First-principles data

Compound & Space group & System & Theory & Remark & top zone-centre optical mode [cm⁻¹] & experiment \\
\hline
GaSbTi$_6$ & P$\bar{6}$m2 & - & PET-OMat-S (machine-learned potential) & without LO-TO splitting & 266 & - \\
rock-salt NTi & - & under biaxial strain of +2% in the (110) plane & GFN1-xTB (tight binding) & without LO-TO splitting & 280 & - \\
Al2O3 & R-3 & -4.5% biaxial strain in the (0001) plane, other dimensions held & GGA-PBE & without LO-TO splitting & 803 & unstrained Al2O3 (corundum, R-3c): highest zone-centre phonon 751 cm⁻¹ (ceramic, Raman backscattering) \\
CSi$_3$ & P$\bar{4}$m2 & under biaxial strain of +1.2% in the (001) plane & GFN1-xTB (tight binding) & without LO-TO splitting & 517 & - \\
Br$_4$HgZn & - & two-dimensional (2D) nanosheet, biaxially strained in plane by +1.2% & GGA-PBE & without LO-TO splitting & 145 & - \\
cubic KCdF3 & Pm-3m & - & GGA-PBEsol & without LO-TO splitting & 438 & - \\
In4AlP4As & Cm & - & SevenNet-0 (machine-learned potential) & without LO-TO splitting & 387 & - \\
NaNdO$_6$Zr$_2$ & Fm$\bar{3}$m & - & MACE-MPA-0 (machine-learned potential) & without LO-TO splitting & 849 & - \\
CaTiO3 & Pm-3m & on the lattice of SrTiO3 & GGA-PBE & without LO-TO splitting & 511 & - \\
AsBiO$_4$ & Cmcm & - & CHGNet 0.3.0 (machine-learned potential) & without LO-TO splitting & 761 & - \\
zinc-blende GeSi & F$\bar{4}$3m & +1% equibiaxial strain in (001), other strain components zero & GGA-PBEsol & without LO-TO splitting & 399 & Si0.5Ge0.5 (diamond-type random alloy, Fd-3m): highest zone-centre phonon 490 cm⁻¹ (film, 300 K, Raman scattering) \\
MgPd & Pm$\bar{3}$m & constrained to the MgAu lattice & BLYP & without LO-TO splitting & 164 & - \\
Al$_2$GaInN$_4$ & P$\bar{4}$2m & sheared by +6.75% between the [110] and [001] axes & r2SCAN+D3(BJ) & without LO-TO splitting & 702 & - \\
HfTe$_2$ & P$\bar{3}$m1 & under biaxial strain of -1% in the (0001) plane & rev-vdW-DF2 & without LO-TO splitting & 180 & - \\
Ga$_4$Se$_3$Te & P3m1 & under biaxial strain of -3% in the (0001) plane & PET-MAD-S 1.6+D3(BJ) (machine-learned potential) & without LO-TO splitting & 315 & - \\
half-Heusler HfNiSi & - & - & LDA & without LO-TO splitting & 322 & - \\
YGaAlN3 & C2/m & - & PET-OMAD-S (machine-learned potential) & without LO-TO splitting & 788 & - \\
WS2 & - & sheet, +0.8% biaxial strain in its plane & WC & without LO-TO splitting & 432 & - \\
B$_2$C$_2$CuIn & P$\bar{3}$m1 & - & PET-OMat-S (machine-learned potential) & without LO-TO splitting & 1026 & - \\
fluorite-type CoSi$_2$ & - & - & PET-OMat-S (machine-learned potential) & without LO-TO splitting & 342 & - \\
MgO$_2$Zn & R$\bar{3}$m & under biaxial strain of -4.5% in the (0001) plane & GGA-PBEsol & without LO-TO splitting & 579 & - \\
zinc-blende ClCu & F$\bar{4}$3m & under uniaxial strain of -2% in the [001] direction & GGA-PBEsol & without LO-TO splitting & 172 & unstrained ClCu (F-43m): highest zone-centre phonon 173 cm⁻¹ (single crystal, 80 K, Raman) \\
GaInSb$_2$ & P3m1 & - & PBEsol+D3(BJ) & without LO-TO splitting & 219 & - \\
AuMg$_2$Sn & F$\bar{4}$3m & - & PET-MAD-S 1.6 (machine-learned potential) & without LO-TO splitting & 232 & - \\